We ran DFT (LDA) on a neutral Pd vacancy (next to 4 Nb and 8 Pd) in NbPd6Cu (P4/mmm) (32-atom cell, from the pure elements) (remark: doubtful: it includes the strain energy of another functional's geometry) and found that its formation enthalpy is 2.24 eV.
When monoclinic In3Bi3TeSe5 (Cm) is calculated with hybrid DFT (HSE06) (remark: doubtful: the k-mesh, or the interpolation on it, may be too coarse), the mixing enthalpy with respect to R3m InBiTe2 and R3m InBiSe2 is 7.039 meV per atom.
We ran DFT (r2SCAN) on an As-on-S substitution (AsS) (site 4 of 4) in triclinic ordered PtS0.8Se0.6Te0.6 (P1) (1 of 8 replaced) (remark: doubtful: it includes the strain energy of another functional's geometry) and found that its energy of substitution is 0.28 eV.
When a Bi-on-Si substitution (BiSi) (site 1 of 2) in monoclinic CsSiTe3 (Cc) (1 of 8 replaced) is calculated with MACE-MPA-0 (machine-learned potential), the energy of substitution is 0.27 eV.
We ran hybrid DFT (HSE06) on α-Ga4GeO8 (C2/m) and found that its theoretical largest gap near EF is 4.248 eV and its theoretical energy separation between the highest filled and lowest empty states is 4.248 eV.
We ran DFT (r2SCAN) on a (10-10)-oriented surface of hexagonal ZrNi2Sn intermetallic (P6_3/mmc) (11.0 Å thick layer) and found that its theoretical E_gap is 0.00 eV. In experiments on bulk ZrNi2Sn (Heusler, Fm-3m), the band gap is 0 eV (a metal, no gap).
When rhombohedral Hf2MnCo3 intermetallic (R-3m) is calculated with DFT (r2SCAN), the mean density of states in a window of roughly ±0.4 eV centred on EF is 0.763 states/eV per atom, the spin polarization ratio near the Fermi energy is -31.82 % and the maximum site-projected spin moment is 2.842 μ_B.
When an In-on-Pd substitution (InPd) (site 1 of 5) in tetragonal MgPd14Sb (magnesium palladium antimonide) (P4/mmm) (1 of 28 replaced) is calculated with BLYP (remark: doubtful: it includes the strain energy of another functional's geometry), the energy of substitution is -1.46 eV.
When M-YTaO4 is calculated with DFT (r2SCAN), the average volume per atom is 12.3 A^3/atom. In experiments on YTaO4 (P2/c), the volume is 12.22 Å³/atom (diffraction).
When a (110)-oriented surface of cubic AgInBi intermetallic (F-43m) (9.6 Å thick layer) is calculated with DFT (r2SCAN), the surface energy is 0.43 J m-2.
When Na2Li4W3O12 (P-1) is calculated with AM05, the theoretical E_gap is 5.20 eV.
We ran M05 on trigonal GaGeO3 (P-31m) and found that its theoretical E_gap is 4.73 eV.
We ran OFR2 on a Br-on-Te substitution (BrTe) (site 2 of 2) in tetragonal In4SbTe3 (I4/mmm) (1 of 12 replaced) (remark: doubtful: it includes the strain energy of another functional's geometry) and found that its energy of substitution is -0.50 eV.
We ran HISS on a (001)-oriented surface of cubic Pd4Al intermetallic (P2_13) (13.2 Å thick layer) and found that its E_vac − EF is 4.61 eV.
When a (010)-oriented surface of orthorhombic MgRuIn2 intermetallic (Cmcm) (10.5 Å thick layer) is calculated with r2SCAN+rVV10, the mean density of states in a window of roughly ±0.2 eV centred on EF is 0.356 states/eV per atom.
When a N-on-C substitution (NC) (site 1 of 4) in orthorhombic Si8C7Ge (Amm2) (1 of 14 replaced) is calculated with SCAN (remark: doubtful: it includes the strain energy of another functional's geometry), the energy of substitution is -0.35 eV.